Calculated properties

Al8P6SbAs (R3m, No. 160) by r2SCANh → calculated electronic band gap 0.50 eV
CdPbSSe(11-20) surface (R3m, No. 160), 4.1 Å thick film by DFT-PBE → calculated electronic band gap 1.92 eV
Pt3PdSi4 (P2_1/m, No. 11) by DFT-r2SCAN → calculated electronic band gap 0.00 eV
AuCuAl2 (P21/m), (100) surface, 12.4 Å film by RPBE → calculated electronic band gap 0.00 eV
zinc blende Si0.5Ge0.5(110) surface, slab thickness 5.9 Å, H-passivated by revTPSS → calculated electronic band gap 1.52 eV; vs lab value: Si0.5Ge0.5 (alloy, amorphous): optical gap = 1.45 eV (film, hydrogenated a-Si,Ge:H, about 50 at.% Ge, glow discharge, Tauc plot)
PbFI (P4/nmm, No. 129) by HSE06@PBE → calculated electronic band gap 2.52 eV
delafossite AgAlO2 (R-3m), (11-20) surface, 8.7 Å film by DFT-PBEsol → calculated electronic band gap 1.36 eV; vs lab value: bulk AgAlO2 (R-3m): optical gap = 3.6 eV (powder, diffuse reflectance)
GaSc2SbSeTe5 (Pm, No. 6) by DFT-r2SCAN → calculated electronic band gap 0.00 eV
InAl2P2As(11-20) surface (P3m1, No. 156), 6.0 Å thick film by PBE0@PBE → calculated electronic band gap 1.84 eV
IrSbS (Pmn21), (110) surface, 12.1 Å film by LAK → calculated electronic band gap 0.51 eV
beta-CuCl(11-20) surface, 7.7 Å thick film by DFT-HSE06 → calculated electronic band gap 3.12 eV; vs lab value: bulk CuCl (F-43m): band gap = 3.4 eV (direct)
C49 HfSi2(110) surface, 7.1 Å thick film by PW91 → calculated electronic band gap 0.00 eV; vs lab value: bulk HfSi2 (Cmcm): band gap = 0 eV (metallic, no gap)